First-principles data

1. K2Pb2CS in P3m1, #156: PBEsol electronic density of states near the Fermi level (within about 0.2 eV) 0.816 states/eV per atom
2. SnGeBi2Te5 in R3m, #160: LDA lowest ω_opt(Γ) (< 0 if imaginary) 26.95 cm⁻¹
3. Sn2ZrS6 (tin zirconium sulfide), ultrathin sheet, lattice fixed to that of Sn2GeS6: PBEsol conduction band minimum below the vacuum level 5.76 eV
4. Ta5NbN3 in Cm, +1% biaxial strain in the (001) plane: r2SCAN longest center-to-vertex distance in the N coordination polyhedron 2.187 angstrom, lattice strain perpendicular to the (001) planes -0.776 %
5. WC-type molybdenum phosphide, P = 5 GPa: PET-MAD-S 1.6 (machine-learned potential) volume per atom 14.1 Å³/atom; vs measured: MoP (P-6m2) at ambient pressure: volume = 14.35 Å³/atom (diffraction)
6. cesium lead bromide in I4/mcm, #140: MACE-MPA-0 (machine-learned potential) volume per atom 42.3 Å³/atom; vs measured: CsPbBr3 (Pnma): volume = 39.83 Å³/atom (diffraction)
7. ordered EuSe0.5Te0.5 in R-3m, #166, biaxially strained by +0.8% in the (0001) plane: PBE volume per atom 31.6 Å³/atom
8. Pt2Co2GeSi3 in Pm, #6: PET-OMat-S (machine-learned potential) enthalpy of formation -0.54 eV per atom
9. BaPbNb2O6 (barium lead niobium oxide) in P4/mmm, #123: r2SCAN electronic density of states near the Fermi level (within about 0.2 eV) 0.290 states/eV per atom
10. ordered Mg0.8Zn0.2O in R-3m, #166, biaxially strained by -3% in the (10-10) plane: PBE lattice strain perpendicular to the (10-10) planes 1.691 %
11. cristobalite-like germanium diselenide in I-42d, #122: PBEsol volume per atom 26.8 Å³/atom
12. GaLuO3 (gallium lutetium oxide) in R-3, #148: PW91 (remark: doubtful: it includes the strain energy of another functional's geometry) enthalpy of formation -2.63 eV per atom
13. WCS in C2/m, at 2.5 GPa: r2SCAN longest center-to-vertex distance in the W coordination polyhedron 2.184 angstrom, volume strain ε_V -1.044 %
14. InAl5P6 (indium aluminum phosphide) in Cm, #8: PBE+D3(BJ) directional harmonic mean hole mass ⟨1/m_h*⟩⁻¹ 0.407 m0
15. RbSbO2 in C2/c, #15: HSE06@PBE calculated min. direct gap 3.196 eV
16. HgBe4Te5 in I-4: r2SCAN (remark: doubtful) electron effective mass 1.38 m0